DFT results

When lanthanum yttrium oxide (P3m1) is calculated with GGA-PBEsol, the crystallographic density Dx is 6.273 g/cm³, the mean nearest-neighbour distance is 2.307 Å, the a-axis lattice constant is 3.777 Å, the c is 5.911 Å and the average distance from the Y site to its 4 nearest neighbors is 2.220 Å. We ran GGA-PBEsol on Cr2AlNbSe6 (R3) and found that its crystallographic density Dx is 5.917 g/cm³, its mean nearest-neighbour distance is 2.495 Å, its a-axis lattice constant is 6.355 Å, its c is 16.79 Å and its average distance from the Se site to its 4 nearest neighbors is 2.541 Å. We ran PBE+D3(BJ) on CuInAsCl (R3m) and found that its crystallographic density Dx is 4.767 g/cm³, its mean nearest-neighbour distance is 2.521 Å, its a-axis lattice constant is 4.074 Å, its c is 21.00 Å and its average distance from the In site to its 4 nearest neighbors is 2.728 Å. We ran GGA-PBE on Pb2Al (I4/mmm) and found that its crystallographic density Dx is 8.836 g/cm³, its mean nearest-neighbour distance is 3.144 Å, its a-axis lattice constant is 3.613 Å, its c is 12.71 Å and its average distance from the Pb site to its 12 nearest neighbors is 3.485 Å. Experiment gives YCo2Ge2 (I4/mmm) a = 3.97, c = 10.06 Å (ThCr2Si2-type tetragonal, 300 K, powder x-ray diffraction). We ran GGA-PBEsol on YCo2Ge2 (I4/mmm) and found that its crystallographic density Dx is 7.665 g/cm³, its mean nearest-neighbour distance is 2.451 Å, its a-axis lattice constant is 3.904 Å, its c is 10.01 Å and its average distance from the Y site to its 16 nearest neighbors is 3.108 Å. We ran GGA-PBE on TaBiV2O10 (Pm) and found that its crystallographic density Dx is 5.506 g/cm³, its mean nearest-neighbour distance is 1.836 Å, its a-axis lattice constant is 3.999 Å, its lattice constant b is 3.835 Å, its c is 12.82 Å and its conventional unit cell angle β is 90.22 degrees. We ran r²SCAN on Ga5Sc3N8 (P3m1) and found that its crystallographic density Dx is 4.940 g/cm³, its mean nearest-neighbour distance is 1.975 Å, its a-axis lattice constant is 3.306 Å, its c is 21.15 Å and its average distance from the Sc site to its 4 nearest neighbors is 2.057 Å. We ran GGA-PBEsol on Pb3HfZr2O9 (Cmmm) and found that its crystallographic density Dx is 8.828 g/cm³, its mean nearest-neighbour distance is 2.181 Å, its a-axis lattice constant is 5.839 Å, its lattice constant b is 17.64 Å, its c is 4.114 Å and its average distance from the Zr site to its 6 nearest neighbors is 2.073 Å. We ran GGA-PBE on DyBi2O4F (P4/mmm) and found that its crystallographic density Dx is 8.605 g/cm³, its mean nearest-neighbour distance is 2.383 Å, its a-axis lattice constant is 3.850 Å, its c is 8.635 Å and its average distance from the F site to its 20 nearest neighbors is 3.466 Å. We ran GGA-PBEsol on TiSnSi2O8 (Pmmm) and found that its crystallographic density Dx is 5.033 g/cm³, its mean nearest-neighbour distance is 1.848 Å, its a-axis lattice constant is 2.882 Å, its lattice constant b is 6.301 Å, its c is 6.372 Å and its average distance from the Ti site to its 6 nearest neighbors is 1.923 Å. We ran GGA-PBEsol on HZO (P21/c) and found that its crystallographic density Dx is 7.387 g/cm³, its mean nearest-neighbour distance is 2.078 Å, its a-axis lattice constant is 5.802 Å, its lattice constant b is 4.828 Å, its c is 5.801 Å and its conventional unit cell angle β is 112.6 degrees. In experiments on Au (Fm-3m), the density is 19.32 g/cm³ (fcc, 273 K) and a = 4.079 Å (fcc, 298 K, X-ray diffraction). We ran GGA-PBEsol on Au (Fm-3m) and found that its crystallographic density Dx is 19.25 g/cm³, its mean nearest-neighbour distance is 2.885 Å, its a-axis lattice constant is 4.081 Å and its average distance from the Au site to its 12 nearest neighbors is 2.885 Å. We ran GGA-PBE on Ca2ZrTiO6 (I4/m) and found that its crystallographic density Dx is 4.208 g/cm³, its mean nearest-neighbour distance is 2.080 Å, its a-axis lattice constant is 5.557 Å, its c is 8.057 Å and its average distance from the Ca site to its 12 nearest neighbors is 2.820 Å. Measurements on unstrained SnOS (phase not stated) find a density of 5.31 g/cm³ (experimental, not X-ray). We ran GGA-PBE on SnOS (P213) (+1% uniaxial strain along [110]) and found that its crystallographic density Dx is 5.647 g/cm³, its mean nearest-neighbour distance is 2.309 Å, its d_min(S–first shell) is 2.641 Å, its maximum distance from S to its first-shell neighbors is 3.315 Å and its mean lateral strain ε_lat is -0.414 %. We ran GGA-PBE on W7Co (Im-3m) and found that its crystallographic density Dx is 17.91 g/cm³, its mean nearest-neighbour distance is 2.726 Å, its a-axis lattice constant is 6.296 Å and its average distance from the W site to its 8 nearest neighbors is 2.726 Å. We ran GGA-PBE on Fe5NiSnGe (Amm2) and found that its crystallographic density Dx is 8.499 g/cm³, its mean nearest-neighbour distance is 2.521 Å, its a-axis lattice constant is 4.259 Å, its lattice constant b is 5.237 Å, its c is 9.272 Å and its average distance from the Fe site to its 12 nearest neighbors is 2.629 Å. When In3Al2P2Sb3 (Imm2) is calculated with GGA-PBE, the crystallographic density Dx is 4.655 g/cm³, the mean nearest-neighbour distance is 2.632 Å, the a-axis lattice constant is 4.371 Å, the lattice constant b is 4.371 Å, the c is 30.83 Å and the average distance from the P site to its 4 nearest neighbors is 2.549 Å. We ran GGA-PBEsol on PdNiSi2 (Pmn21) and found that its crystallographic density Dx is 6.930 g/cm³, its mean nearest-neighbour distance is 2.334 Å, its a-axis lattice constant is 3.390 Å, its lattice constant b is 5.366 Å, its c is 5.830 Å and its average distance from the Pd site to its 10 nearest neighbors is 2.574 Å. When SrTiO3 (Pm-3m) is measured, the density is 5.122 g/cm³ (293 K) and a = 3.91 Å (cubic perovskite). When cubic SrTiO3 (Pm-3m) is calculated with GGA-PBEsol, the crystallographic density Dx is 5.152 g/cm³, the mean nearest-neighbour distance is 2.109 Å, the a-axis lattice constant is 3.896 Å and the smallest separation between any titanium atom and another atom is 1.948 Å. We ran GGA-PBEsol on PbH4 (Cmcm) and found that its crystallographic density Dx is 6.208 g/cm³, its mean nearest-neighbour distance is 1.124 Å, its a-axis lattice constant is 4.263 Å, its lattice constant b is 11.17 Å, its c is 4.747 Å and its average distance from the Pb site to its 3 nearest neighbors is 2.690 Å. When BaSrSnTiO6 (Pmm2) is calculated with LDA, the crystallographic density Dx is 6.387 g/cm³, the mean nearest-neighbour distance is 2.098 Å, the a-axis lattice constant is 5.603 Å, the lattice constant b is 5.627 Å, the c is 4.020 Å and the average distance from the Sn site to its 6 nearest neighbors is 2.030 Å. Experiment gives LaCu5 (P6/mmm) a = 5.18, c = 4.13 Å (D2d). When CaCu5-type LaCu5 is calculated with GGA-PBEsol, the crystallographic density Dx is 8.319 g/cm³, the mean nearest-neighbour distance is 2.575 Å, the a-axis lattice constant is 5.103 Å, the c is 4.041 Å and the average distance from the La site to its 18 nearest neighbors is 3.152 Å. When KNaBr3 (R-3c) is calculated with GGA-PBE, the crystallographic density Dx is 3.006 g/cm³, the mean nearest-neighbour distance is 2.994 Å, the a-axis lattice constant is 8.387 Å, the c is 16.42 Å and the average distance from the Na site to its 6 nearest neighbors is 2.898 Å. We ran GGA-PBE on Cu3Au-type Pt3Ni (under biaxial strain of +1% in the (001) plane) and found that its crystallographic density Dx is 18.19 g/cm³, its mean nearest-neighbour distance is 2.740 Å, its d_min(Ni–first shell) is 2.740 Å, its maximum distance from Ni to its first-shell neighbors is 2.770 Å and its lattice strain perpendicular to the (001) planes is -1.207 %.